DFT results

Ca2Cu3Ga6 (space group P-62m) | r2SCAN | bulk modulus: 74 GPa
Li2ScZn4 (space group I4/mmm) | r2SCAN | bulk modulus: 66 GPa
TiCrC2 (space group P6_3/mmc) | r2SCAN | bulk modulus: 258 GPa
Ag3O (space group P-31m) | r2SCAN | bulk modulus: 113 GPa
Ti3V2Ge3 (space group P6_3/mcm) | r2SCAN | bulk modulus: 145 GPa
Ti2Sn3 (space group Cmce) | r2SCAN | bulk modulus: 95 GPa
Mg2ZnS3 (space group Cmc2_1) | r2SCAN+rVV10 | bulk modulus: 67 GPa
Mg2Ir5GaB2 (space group P4/mbm) | r2SCAN | bulk modulus: 237 GPa
Hf2Se (space group P63/mmc) | r2SCAN | bulk modulus: 124 GPa
ScHf (space group P-6m2) | r2SCAN | bulk modulus: 82 GPa
theta-TaN | r2SCAN | bulk modulus: 361 GPa; vs experiment: bulk modulus = 369 GPa (powder, synchrotron XRD in a diamond anvil cell to 41 GPa)
pyrochlore Bi2Sn2O7 | r2SCAN | bulk modulus: 176 GPa
hexagonal Mn3Ge (space group P63/mmc) | r2SCAN | bulk modulus: 70 GPa; vs experiment: bulk modulus = 66 GPa (hexagonal, resonant ultrasound spectroscopy)
Mg2Ge2AsP3 (space group C2) | r2SCAN | bulk modulus: 68 GPa
Zr6CoBi2 (space group P-62m) | r2SCAN | bulk modulus: 113 GPa
double perovskite Sr2AlSbO6 | r2SCAN | bulk modulus: 177 GPa